When InAlPAs (P3m1) is calculated with PBE, the a-axis length is 4.108 angstrom, the cell length c is 6.807 angstrom, the density ρ is 4.134 g/cm³, the ⟨dNN⟩ is 2.500 angstrom, the minimum distance from Al to its nearest neighbors is 2.470 angstrom and the longest Al–neighbour distance in the first coordination sphere is 2.477 angstrom.
We ran PBEsol on Ti3ZrO8 (C222) (biaxial ε∥ = +1.2%, (100) plane) and found that its a-axis length is 5.330 angstrom, its b is 10.01 angstrom, its cell length c is 5.479 angstrom, its density ρ is 4.121 g/cm³, its ⟨dNN⟩ is 1.941 angstrom and its minimum distance from O to its nearest neighbors is 1.911 angstrom.
When Ga2NAs (Cm) (biaxial ε∥ = +1%, (001) plane) is calculated with r²SCAN, the a-axis length is 13.52 angstrom, the b is 3.626 angstrom, the cell length c is 8.520 angstrom, the density ρ is 5.661 g/cm³, the ⟨dNN⟩ is 2.127 angstrom and the minimum distance from Ga to its nearest neighbors is 1.938 angstrom.
When AgLiB2C2 (P-3m1) is calculated with PBE, the a-axis length is 2.783 angstrom, the cell length c is 7.925 angstrom, the density ρ is 5.011 g/cm³ and the ⟨dNN⟩ is 1.917 angstrom.
We ran PBEsol on NbScO4 (P-4m2) and found that its a-axis length is 3.478 angstrom, its cell length c is 5.150 angstrom, its density ρ is 5.381 g/cm³ and its ⟨dNN⟩ is 2.003 angstrom.
When Pd3Rb2Se4 (Fddd) (uniaxial [010] strain of -0.5%) is calculated with r²SCAN, the a-axis length is 6.422 angstrom, the b is 11.11 angstrom, the cell length c is 27.62 angstrom, the density ρ is 5.434 g/cm³, the ⟨dNN⟩ is 2.737 angstrom and the minimum distance from Pd to its nearest neighbors is 2.467 angstrom. Experiment gives Pd3Rb2Se4 (orthorhombic Fddd, layered kagome) a = 11.075, b = 27.094, c = 6.355 Å (powder XRD, on the paper's own axes).
When Ti3HfN4 (Cmmm) (biaxial ε∥ = +1%, (001) plane) is calculated with PBEsol, the a-axis length is 6.115 angstrom, the b is 8.665 angstrom, the cell length c is 3.021 angstrom, the density ρ is 7.845 g/cm³, the ⟨dNN⟩ is 2.137 angstrom and the minimum distance from Hf to its nearest neighbors is 2.184 angstrom.
We ran PBE+D3(BJ) on Zn2PCl (P3m1) and found that its a-axis length is 3.960 angstrom, its cell length c is 6.540 angstrom, its density ρ is 3.687 g/cm³, its ⟨dNN⟩ is 2.340 angstrom, its minimum distance from Zn to its nearest neighbors is 2.256 angstrom and its longest Zn–neighbour distance in the first coordination sphere is 2.556 angstrom.
When MoVS2Se2 (P-6m2) (4.5 GPa) is calculated with PBE+D3(BJ), the a-axis length is 3.161 angstrom, the cell length c is 11.74 angstrom, the density ρ is 6.029 g/cm³, the ⟨dNN⟩ is 2.417 angstrom, the minimum distance from Se to its nearest neighbors is 2.438 angstrom and the longest Se–neighbour distance in the first coordination sphere is 2.438 angstrom.
We ran PBE on MgFeO3 (R-3) and found that its a-axis length is 4.954 angstrom, its cell length c is 13.71 angstrom, its density ρ is 4.381 g/cm³ and its ⟨dNN⟩ is 1.919 angstrom.
We ran LDA on an atomically thin sheet of Bi2FeSe4 and found that its a-axis length is 3.927 angstrom, its ⟨dNN⟩ is 2.711 angstrom, its vertical distance between the top and bottom atoms is 9.891 angstrom, its minimum distance from Fe to its nearest neighbors is 2.605 angstrom and its longest Fe–neighbour distance in the first coordination sphere is 2.605 angstrom.
When AlCd (R-3m) is calculated with PBE (remark: doubtful: the k-mesh, or the interpolation on it, may be too coarse), the a-axis length is 2.943 angstrom, the cell length c is 16.10 angstrom and the ⟨dNN⟩ is 2.943 angstrom.
When Y2La2N3F3 (Pm) is calculated with r²SCAN, the a-axis length is 6.115 angstrom, the b is 3.756 angstrom, the cell length c is 7.045 angstrom, the density ρ is 5.696 g/cm³, the ⟨dNN⟩ is 2.348 angstrom and the β (conventional cell) is 91.78 deg.
When Nb2Zr2N3 (I4/mmm) (+2.4% uniaxial strain along [110]) is calculated with PBE, the a-axis length is 4.571 angstrom, the cell length c is 8.726 angstrom, the density ρ is 7.477 g/cm³, the ⟨dNN⟩ is 2.177 angstrom, the minimum distance from Zr to its nearest neighbors is 2.170 angstrom and the longest Zr–neighbour distance in the first coordination sphere is 2.286 angstrom.
When V2Se8I (I422) (-1.5% uniaxial strain along [110]) is calculated with PBE, the a-axis length is 9.730 angstrom, the cell length c is 12.54 angstrom, the density ρ is 4.815 g/cm³, the ⟨dNN⟩ is 2.481 angstrom, the minimum distance from Se to its nearest neighbors is 2.361 angstrom and the longest Se–neighbour distance in the first coordination sphere is 2.637 angstrom.
We ran PBE+D3(BJ) on Sn3SiSe8 (P-3m1) and found that its a-axis length is 3.742 angstrom, its cell length c is 24.04 angstrom, its density ρ is 5.786 g/cm³, its ⟨dNN⟩ is 2.666 angstrom, its minimum distance from Se to its nearest neighbors is 2.559 angstrom and its longest Se–neighbour distance in the first coordination sphere is 2.702 angstrom.
When LaSrRbTeO6 (F-43m) (1.5 GPa) is calculated with PBE, the a-axis length is 8.586 angstrom, the density ρ is 5.620 g/cm³, the ⟨dNN⟩ is 2.208 angstrom, the minimum distance from Sr to its nearest neighbors is 3.042 angstrom, the longest Sr–neighbour distance in the first coordination sphere is 3.042 angstrom and the relative volume change is -1.271 %.
We ran LDA on Sn2NiAg5 (Pmm2) (6 GPa) and found that its a-axis length is 4.536 angstrom, its b is 5.599 angstrom, its cell length c is 5.017 angstrom, its density ρ is 10.89 g/cm³, its ⟨dNN⟩ is 2.734 angstrom and its minimum distance from Sn to its nearest neighbors is 2.669 angstrom.
When Mn6Pt5Cu (Pmmm) (-0.8% biaxial strain in the (010) plane) is calculated with PBE, the a-axis length is 2.890 angstrom, the b is 7.035 angstrom, the cell length c is 8.695 angstrom, the density ρ is 12.86 g/cm³, the ⟨dNN⟩ is 2.686 angstrom and the minimum distance from Pt to its nearest neighbors is 2.673 angstrom.
When SnGe7 (P3m1) is calculated with PBEsol, the a-axis length is 4.082 angstrom, the cell length c is 13.44 angstrom, the density ρ is 5.369 g/cm³ and the ⟨dNN⟩ is 2.483 angstrom.
We ran PBEsol on orthorhombic perovskite TiBaO3 (uniaxial [010] strain of +3%) and found that its a-axis length is 3.914 angstrom, its b is 5.855 angstrom, its cell length c is 5.740 angstrom, its density ρ is 5.887 g/cm³, its ⟨dNN⟩ is 2.054 angstrom and its minimum distance from Ti to its nearest neighbors is 1.853 angstrom. In the lab, TiBaO3 (Amm2) shows a = 3.99, b = 5.669, c = 5.682 Å (diffraction, on the paper's own axes). In the lab, unstrained TiBaO3 (P4mm) shows a density of 6.017 g/cm³.
When willemite-II Si3N4 is calculated with PBE, the a-axis length is 6.488 angstrom, the density ρ is 3.412 g/cm³ and the ⟨dNN⟩ is 1.756 angstrom. In the lab, Si3N4 (phase not stated) shows a density of 3.18 g/cm³ (whiskers).
When SbVS4 (P3m1) is calculated with PBE+D3(BJ), the a-axis length is 3.468 angstrom, the cell length c is 11.45 angstrom, the density ρ is 4.190 g/cm³ and the ⟨dNN⟩ is 2.495 angstrom.
When Sc3C2F (P-3m1) (33% unlike-species pairs, P-3m1 ordering) is calculated with r²SCAN, the a-axis length is 3.337 angstrom, the cell length c is 8.232 angstrom, the density ρ is 3.721 g/cm³ and the ⟨dNN⟩ is 2.281 angstrom.